Simulation summary

Within HSE06@PBE, an atomically thin sheet of SbNbC2 (uniaxial strain of -2.4% in the sheet plane, transverse to the shortest primitive vector) (remark: doubtful) is found to have an ionization energy of 6.1 eV.

Within r2SCAN meta-GGA, Sr2HfZrO6 (I4/m) (remark: without LO-TO splitting) is found to have a maximum zone-center phonon frequency (no LO-TO splitting) of 819 cm⁻¹.

Within MACE-MPA-0 (machine-learned potential), trigonal SnSiC2 (P3m1) (ε_biax = +1.2% in the (0001) plane) is found to have an average volume per atom of 14 Å^3/atom.

Within PBE+D3(BJ), wurtzite HgSe (P6_3mc) (at the lattice parameters of CdSe) (remark: doubtful) is found to have a C44 of 8.45 GPa, a VRH Poisson's ratio of 0.424, a polycrystalline longitudinal sound velocity of 2.924 km s⁻¹, a S-wave velocity of the polycrystalline material of 1.062 km s⁻¹ and a θ_D^el of 117.1 K. In the lab, unstrained HgSe (F-43m) shows a Poisson's ratio of 0.361 (isotropic average of measured elastic constants). In the lab, unstrained HgSe (zincblende, F-43m) shows a Debye temperature of 151 K (from elastic constants, low-temperature limit).

Within DFT-LDA, V2W3N5 (P-6m2) (remark: doubtful: it includes the strain energy of another functional's geometry) is found to have a formation enthalpy of -1.0 eV/atom.

Within GGA-PBE, monoclinic Si2GeSn (Pm) (ε_biax = +4.5% in the (010) plane) (remark: without LO-TO splitting) is found to have a maximum zone-center phonon frequency (no LO-TO splitting) of 390 cm⁻¹.

Within MACE-MPA-0 (machine-learned potential), SrAsNO2 (P4/mmm) is found to have a θ_D^el of 608.5 K.

Within GGA-PBE, monoclinic Ru2NiCu (Cm) (at the lattice parameters of Co2NiCu) is found to have a DOS near E_F (about ±0.2 eV) of 0.888 states/eV per atom and an avg. Fermi velocity v_F of 3.106 10⁵ m/s.

NiAs-type BiPt was studied in PET-OMat-S (machine-learned potential), where its average volume per atom equals 24 Å^3/atom. As measured, it has a volume of 22.13 Å³/atom (diffraction).

Within PBEsol+D3, tetragonal SrMg2Tl (P4/mmm) is found to have a DOS near E_F (about ±0.2 eV) of 0.539 states/eV per atom and an avg. Fermi velocity v_F of 6.467 10⁵ m/s.

orthorhombic GeSc2TeS3 (Imm2) (ε_biax = +3.6% in the (001) plane) was studied in PET-OMat-S (machine-learned potential), where its average volume per atom equals 24 Å^3/atom.

cubic CsRbTeI6 (F-43m) (+3% [001] uniaxial strain) was studied in SCAN (remark: doubtful), where its direction-averaged hole mass m_h (harmonic mean) equals 0.750 m_0.